BaCu3O4 [Pm-3n] | r²SCAN+U | G: 61 GPa | elastic modulus (E): 159 GPa
MgHfO3 [R3c, no. 161] | r2SCAN | G: 98 GPa | elastic modulus (E): 247 GPa
YSc3Ni4 [R-3m, no. 166] | r2SCAN | G: 35 GPa | elastic modulus (E): 93 GPa
hexagonal ZnTe [P63mc, no. 186] | r2SCAN | G: 25 GPa | elastic modulus (E): 64 GPa; vs measured: ZnTe (F-43m): shear modulus = 23.4 GPa; ZnTe (zincblende, F-43m): Young's modulus = 64 GPa (isotropic polycrystal average)
ZrFe6Ga6 [Immm] | r2SCAN | G: 77 GPa | elastic modulus (E): 195 GPa
LiMn3O6 [C2/c, no. 15] | r2SCAN | G: 68 GPa | elastic modulus (E): 172 GPa
Pr3Pt8Ga3 [Immm, no. 71] | r2SCAN | G: 31 GPa | elastic modulus (E): 86 GPa
Ag3GeTe4 [I-42m, no. 121] | r²SCAN+rVV10 | G: 10 GPa | elastic modulus (E): 27 GPa
WFe [Pm-3m, no. 221] | r2SCAN | G: 98 GPa | elastic modulus (E): 260 GPa
SnAs4O12 [Pbcn] | r2SCAN | G: 11 GPa | elastic modulus (E): 26 GPa
CaAu4Cd2 [I4/mmm, no. 139] | r2SCAN | G: 24 GPa | elastic modulus (E): 68 GPa
PbSnTe2 [P4/mmm, no. 123] | r²SCAN+rVV10 | G: 29 GPa | elastic modulus (E): 73 GPa
SrIn2Se4 [Fddd, no. 70] | r²SCAN+rVV10 | G: 19 GPa | elastic modulus (E): 48 GPa
Fe5Si [P-3m1, no. 164] | r2SCAN | G: 50 GPa | elastic modulus (E): 138 GPa
La2(CN2)NCl [Cmmm, no. 65] | r2SCAN | G: 26 GPa | elastic modulus (E): 71 GPa
Pb4SiS6 [Cc, no. 9] | r²SCAN+rVV10 | G: 12 GPa | elastic modulus (E): 32 GPa
TaAl2 [Pnma] | r2SCAN | G: 96 GPa | elastic modulus (E): 238 GPa
YMoN2 [Pnma, no. 62] | r2SCAN | G: 148 GPa | elastic modulus (E): 364 GPa
Ca2MnIr3 [R-3m] | r2SCAN | G: 53 GPa | elastic modulus (E): 141 GPa
ordered Ga0.5Al0.5As0.5P0.5 [I212121, no. 24] | r2SCAN | G: 50 GPa | elastic modulus (E): 125 GPa
Ca2Nb2O7 [P-1, no. 2] | r2SCAN | G: 29 GPa | elastic modulus (E): 76 GPa
Sb4Te2Se [R-3m, no. 166] | r²SCAN+rVV10 | G: 21 GPa | elastic modulus (E): 51 GPa
Mg5O2(AsO4)2 [P-1], no spin | r²SCAN+U | G: 43.9 GPa | elastic modulus (E): 107 GPa
Th2Ta3Si4 [P21/c, no. 14] | r2SCAN | G: 95 GPa | elastic modulus (E): 237 GPa